DFT results

CdPtAgGa [F-43m] by MACE-MPA-0 (machine-learned potential) => elastic constant C11 83.86 GPa, elastic constant C12 112.8 GPa, elastic constant C44 -7.89 GPa
Sn3ReS6Se2 [P3m1] by GGA-PBE (remark: doubtful: it includes the strain energy of another functional's geometry) => formation energy -0.06 eV/atom
Sn2Si4C3Ge3 [Cm] by r2SCAN meta-GGA => density of states within about 0.4 eV of the Fermi level 0.137 states/eV per atom
TiSi3O8 [R3m], R3m configuration, 50% heteroatomic pairs by PBE0 => computed band gap 6.75 eV
Ni9Al2Ge [P-3m1] by GGA-PBEsol => net magnetic moment 0.11 μB/atom
Fe3GaC [Pm-3m] by PET-OMat-S (machine-learned potential) => volume 10.5 Å³/atom
YSc2InN4 [I-4m2], (001) plane strained biaxially by +1.5% by HSEsol => computed band gap 1.79 eV
SrIn2SbP [P63mc], under uniaxial strain of +0.5% in the [0001] direction by PBE0@PBE (remark: doubtful: the step to a band edge, which was taken from another method's bands, may not hold here) => computed smallest direct gap 0.524 eV
GaAlO3 [Cm], under uniaxial strain of +3% in the [001] direction by HSE06@PBE => computed band gap 4.83 eV; vs experimental value: GaAlO3 (alloy, R-3c): band gap = 6.45 eV (film, XPS energy-loss onset)
AgCd [P-6m2] by GGA-PBE => bulk modulus 71 GPa
WO3 [Pbca] by GGA-PBE => volume 14.3 Å³/atom; vs experimental value: WO3 (P21/c): volume = 13.22 Å³/atom (diffraction)
Hg2ZnTe3 [C2] by GGA-PBEsol => shortest distance from Te to its first shell of neighbours 2.638 Å, longest distance from Te to its first shell of neighbours 3.080 Å
cubic SrTiO3 [Pm-3m], (001) plane strained biaxially by -1.5% by LAK => energy relative to the unstrained cell 6.898 meV/atom, mean in-plane stress, positive in tension -6.213 GPa
RuPtCuAl3 [Pmmm] by GGA-PBE (remark: doubtful: it includes the strain energy of another functional's geometry) => formation energy -0.33 eV/atom
epsilon-InSe [P-6m2], +1% biaxial strain in the (0001) plane by PBE+D3(BJ) => energy relative to the unstrained cell 1.066 meV/atom, mean in-plane stress, positive in tension 0.740 GPa
YTaO4 [P21], (001) plane strained biaxially by +0.8% by GGA-PBE => mean electron effective mass 1.46 m_e
Bi5SbSe9, 2D slab by optB88-vdW => mean electron effective mass 0.12 m_e
ordered Mg0.4Zn0.6O [Imm2], (010) plane strained biaxially by -1% by GGA-PBEsol => lattice constant a 3.200 Å, lattice constant b 16.24 Å, lattice constant c 4.514 Å, density 4.597 g/cm³, mean distance to the nearest neighbour 1.963 Å, shortest distance from Zn to its first shell of neighbours 1.964 Å
A-type La2O3, (0001) plane strained biaxially by -1.5% by r2SCAN meta-GGA => lowest optical phonon at the zone centre (negative if imaginary) 101.9 cm⁻¹, mean electronic relative permittivity 4.438, long-wavelength refractive index (mean over directions) 2.107, birefringence (extraordinary less ordinary index) -0.043; vs experimental value: unstrained La2O3 (P-3m1): electronic permittivity = 4 (from refractive index squared), refractive index = 2
AlN [Fm-3m] by HSE06 hybrid DFT => computed band gap 6.00 eV; vs experimental value: AlN (wurtzite, P63mc): band gap = 6.2 eV (298 K)
Sc5GaN6 [C2/m], in the unit cell of Sc5InN6 by GGA-PBEsol => mean distance to the nearest neighbour 2.227 Å, mean distance from the Ga site to its 6 nearest neighbours 2.232 Å
Sb2Te3 [R-3m], (0001) plane strained biaxially by +1% by r2SCAN+D3(BJ) => energy relative to the unstrained cell 1.463 meV/atom, mean in-plane stress, positive in tension 0.727 GPa
Co2Ni3Si10 [Immm], under uniaxial strain of -1.5% in the [100] direction by r2SCAN meta-GGA => energy relative to the unstrained cell 2.099 meV/atom, uniaxial stress, positive in tension -3.568 GPa
Pb4SSe2Te [Pmmm] by PET-OMat-S (machine-learned potential) => formation energy -0.51 eV/atom